B1 scandium monosulfide, (001) surface, 10.3 Å thin film | SevenNet-0 (machine-learned potential) | surface energy: 0.47 J/m²
LiCl (lithium chloride), thin film exposing the (10-10) face, ca. 14 Å thick | HSE06@PBE | calculated smallest direct gap: 7.058 eV
NiAs-type PtSn (P63/mmc) | PBE | lattice constant a: 4.189 Å | lattice constant c: 5.511 Å [measured: a = 4.104, c = 5.436 Å (NiAs type, 298 K)]
trirutile magnesium tantalate, (100) surface, 9.5 Å thin film | PBEsol | mean distance to the nearest neighbour: 1.913 Å | distance between the film's outermost nuclei: 9.180 Å | shortest distance between two atoms: 1.802 Å
YScInN3, (010) film, about 7 Å thick (on the ordered crystal's own axes), with Ga for the outermost Y | HSE06 | ionization potential: 5.12 eV
orthorhombic LiC (Immm), neutral vacant Li site (Va_Li), supercell of 32 atoms, under carbon-rich conditions | SevenNet-0+D3(BJ) (machine-learned potential) | formation energy: 2.78 eV
rhombohedral ordered PbS0.5Se0.5 (R-3m) | PBE | volume: 28.5 Å³ per atom
rhombohedral ordered CdS0.5Se0.5 (R-3m), substitutional Br impurity at the Se site (Br_Se), dopant: Br, 14.3% | PBE | lattice constant a: 3.976 Å | lattice constant c: 19.53 Å | mean distance from the doped site to its 6 nearest neighbours: 2.991 Å | change in volume per atom: 1.041 %
6R-lead iodide, two-dimensional crystal, 1-layer slab | PBE+D3(BJ) | calculated band gap: 2.59 eV [measured: PbI2 (P63mc): optical gap = 2.58 eV (nanostructure, 3 layers, 3 nm, 4 K, exciton photoluminescence peak wavelength)]
tetragonal ordered Hf0.5Zr0.5Se2 (I-4m2), neutral vacant Hf site (Va_Hf), 30-atom simulation cell, with respect to the elemental phases | LDA (remark: doubtful: it includes the strain energy of another functional's geometry) | formation energy: 6.20 eV
hexagonal Sn (tin) (P63/mmc), neutral interstitial Sn (Sn_i), 32-atom simulation cell, with respect to the elemental phases | PET-MAD-S 1.6 (machine-learned potential) | formation energy: 1.99 eV
VMn2Si (Fm-3m), (110) surface, 4.0 Å film | PBEsol (remark: doubtful) | density of states within about 0.2 eV of the Fermi level: 0.818 states/eV per atom | spin polarisation near the Fermi level: -36.34 % | largest spin moment on one atom: 1.876 μB
MnP-type nickel monosilicide (Pnma) | PBEsol | formation energy: -0.58 eV per atom [measured: formation enthalpy = -20.5 kcal/mol (298 K, listed as formation energy)]
trigonal ordered W0.5Mo0.5N (P3m1) | SevenNet-0 (machine-learned potential) (remark: without LO-TO splitting) | highest zone-center phonon frequency: 672 cm⁻¹
CaAl2Ge2 (P-3m1) | PBEsol (remark: doubtful: it includes the strain energy of another functional's geometry) | formation energy: -0.40 eV per atom
face-centered cubic thorium, (110) surface, 5.3 Å thin film | r2SCAN | work function: 3.01 eV [measured: Th (Fm-3m): work function = 3.4 eV (Richardson-Dushman fit, thermionic emission)]